Calculated properties

InCuPt2 (space group No. 123)
functional: DFT (PBE)
lattice parameter along the a axis: 4.069 Å
unit-cell parameter c: 3.833 Å

Si3H, Al substituting for Si (site 2 of 3) in a sheet, 1 in 24
functional: DFT (PBEsol)
lattice parameter along the a axis: 3.842 Å
out-of-plane distance between the outermost atoms: 10.19 Å
average distance from the impurity site to the 4 nearest atoms: 2.438 Å
ΔA_atom/A_atom: 0.028 %

caesium bromide (space group No. 139), Te_Br center, -1.5% (001) epitaxial strain, dopant fraction 1/16
functional: DFT (PBE)
lattice parameter along the a axis: 5.145 Å
unit-cell parameter c: 7.489 Å
average distance from the impurity site to the 6 nearest atoms: 3.782 Å
relative change in mean atomic volume: 0.761 %

CuSnO2 (space group No. 129)
functional: DFT (PBEsol)
lattice parameter along the a axis: 3.804 Å
unit-cell parameter c: 8.727 Å
density ρ: 5.634 g/cm³
⟨dNN⟩: 2.091 Å
min. internuclear distance: 1.958 Å

pyrite-type CdS2
functional: DFT (PBEsol)
lattice parameter along the a axis: 6.290 Å
density ρ: 4.711 g/cm³
⟨dNN⟩: 2.282 Å
min. internuclear distance: 2.081 Å
measured: a = 6.303 Å (powder)

In2BrI (space group No. 38)
functional: DFT (PBEsol)
lattice parameter along the a axis: 4.586 Å
unit-cell edge length b: 4.638 Å
unit-cell parameter c: 12.17 Å
density ρ: 5.602 g/cm³
⟨dNN⟩: 3.078 Å
min. internuclear distance: 3.010 Å

CuPt-ordered InAlP2 (space group R3m), Ge substituting for P (next to 1 Al and 3 In), under -2.4% of biaxial strain in the (0001) plane ({111} on the underlying cubic axes), 25% Ge
functional: DFT (PBEsol)
lattice parameter along the a axis: 3.913 Å
unit-cell parameter c: 20.70 Å
average distance from the impurity site to the 4 nearest atoms: 2.598 Å
relative change in mean atomic volume: 3.759 %

Co5Ge2Si3 (space group No. 123)
functional: DFT (PBEsol)
lattice parameter along the a axis: 2.750 Å
unit-cell parameter c: 14.61 Å
density ρ: 7.879 g/cm³
⟨dNN⟩: 2.396 Å
min. internuclear distance: 2.340 Å

WSeTe (space group No. 186), P_Se center, 1 out of 8
functional: PBE+D3(BJ)
lattice parameter along the a axis: 3.394 Å
unit-cell parameter c: 13.01 Å
average distance from the impurity site to the 3 nearest atoms: 2.410 Å
relative change in mean atomic volume: -1.355 %

TiNb2MoN4 (space group Pmm2)
functional: DFT (PBEsol)
lattice parameter along the a axis: 2.916 Å
unit-cell edge length b: 5.419 Å
unit-cell parameter c: 5.046 Å

ScZrCo4 (space group F-43m)
functional: DFT (PBEsol)
lattice parameter along the a axis: 6.766 Å

BiSrO2Cl (space group No. 63)
functional: DFT (r2SCAN)
lattice parameter along the a axis: 5.733 Å
unit-cell edge length b: 12.46 Å
unit-cell parameter c: 5.613 Å
density ρ: 6.030 g/cm³
⟨dNN⟩: 2.464 Å
min. internuclear distance: 2.189 Å
measured: a = 5.711, b = 12.408, c = 5.589 Å (powder X-ray diffraction, on the paper's own axes)

Al2GaIn2As5 (space group No. 8)
functional: DFT (PBEsol)
lattice parameter along the a axis: 13.68 Å
unit-cell edge length b: 4.126 Å
unit-cell parameter c: 10.10 Å
density ρ: 4.874 g/cm³
⟨dNN⟩: 2.485 Å
β (conventional cell): 119.5 degrees

gamma-Ge3N4 (space group Fd-3m)
functional: DFT (PBE)
lattice parameter along the a axis: 8.314 Å
density ρ: 6.332 g/cm³
⟨dNN⟩: 1.945 Å
mean Ge–neighbor distance (4 nearest neighbors): 1.981 Å
measured: a = 8.213 Å (powder, X-ray diffraction), density = 6.57 g/cm³ (γ, spinel)

Au5Sb (space group R32), Pb substituting for Sb, 1 in 4
functional: DFT (PBEsol)
lattice parameter along the a axis: 5.175 Å
unit-cell parameter c: 14.14 Å
average distance from the impurity site to the 12 nearest atoms: 2.996 Å
relative change in mean atomic volume: 0.494 %

Ti2SiGe (space group P-6m2)
functional: DFT (PBEsol)
lattice parameter along the a axis: 3.476 Å
unit-cell parameter c: 6.466 Å

TiSiC2 (space group No. 156), biaxially strained by -1.5% in the ordered crystal's own (0001) plane
functional: DFT (PBEsol)
lattice parameter along the a axis: 3.131 Å
unit-cell parameter c: 10.67 Å

O1-nickel(IV) oxide (space group No. 164), Cu_Ni center, -0.5% (0001) epitaxial strain, dopant fraction 1/9
functional: PBE+D3(BJ)
lattice parameter along the a axis: 2.804 Å
unit-cell parameter c: 4.391 Å
average distance from the impurity site to the 6 nearest atoms: 1.929 Å
relative change in mean atomic volume: -0.393 %

Al4Ga4P3As5 (space group No. 6), Si_Ga center (site 4 of 4), 1 out of 8
functional: DFT (PBEsol)
lattice parameter along the a axis: 6.798 Å
unit-cell edge length b: 3.971 Å
unit-cell parameter c: 12.87 Å
average distance from the impurity site to the 4 nearest atoms: 2.359 Å
relative change in mean atomic volume: -0.380 %

BiNbLi2O6 (space group No. 146), W_Bi center, 1 out of 4
functional: DFT (PBEsol)
lattice parameter along the a axis: 5.324 Å
unit-cell parameter c: 14.29 Å
average distance from the impurity site to the 6 nearest atoms: 1.946 Å
relative change in mean atomic volume: -0.812 %

Sb2TeSe (space group No. 156)
functional: PBE+D3(BJ)
lattice parameter along the a axis: 4.192 Å
unit-cell parameter c: 22.81 Å

chalcopyrite silver indium disulfide, Mg_Ag center, 1 out of 8
functional: DFT (r2SCAN)
lattice parameter along the a axis: 5.873 Å
unit-cell parameter c: 11.49 Å
average distance from the impurity site to the 4 nearest atoms: 2.483 Å
relative change in mean atomic volume: 0.693 %

Ga2In3PAs4 (space group No. 8), Pb_In center (next to 1 As and 3 P), 1 out of 9
functional: DFT (PBEsol)
lattice parameter along the a axis: 7.260 Å
unit-cell edge length b: 4.190 Å
unit-cell parameter c: 17.18 Å
average distance from the impurity site to the 4 nearest atoms: 2.695 Å
relative change in mean atomic volume: 1.489 %

NbTaN2 (space group No. 44)
functional: DFT (LDA)
lattice parameter along the a axis: 2.913 Å
unit-cell edge length b: 5.693 Å
unit-cell parameter c: 5.046 Å